DFT results

CsRbGa2S4 [C2] / vdW-DF2 / V/N 32.0 Å^3/atom
RbScO2 [P63/mmc] / r²SCAN / V/N 14.6 Å^3/atom; vs expt.: volume = 14.63 Å³/atom (diffraction)
fluorite-type NiSi2 / r2SCAN+rVV10 / V/N 12.9 Å^3/atom; vs expt.: volume = 13.17 Å³/atom (diffraction)
B5As2Sb3 [Imm2] / DFT-LDA / V/N 15.7 Å^3/atom
In7As2Sb5 [R3m], -0.75% uniaxial strain along [11-20] / GGA-PBEsol / V/N 32.7 Å^3/atom
NaBiS2 [R3m] / GGA-PBEsol / V/N 23.9 Å^3/atom
Bi2Sb2SSeTe4 [Cm], -2% uniaxial strain along [001] / rVV10 / V/N 32.2 Å^3/atom
BaSr3Ni4Si4 [I4mm], +1.5% biaxial strain in the (100) plane / HSEsol / V/N 24.2 Å^3/atom
Na2YBiTe3Se [Pm] / r2SCAN+D3(BJ)-ATM / V/N 30.3 Å^3/atom
Sr2GeO4 [Fddd] / HSE / V/N 16.1 Å^3/atom
Y2PtGe [Amm2] / PET-OMat-S (machine-learned potential) / V/N 22.8 Å^3/atom
YRu2GeSi [I4mm] / HSE / V/N 16.9 Å^3/atom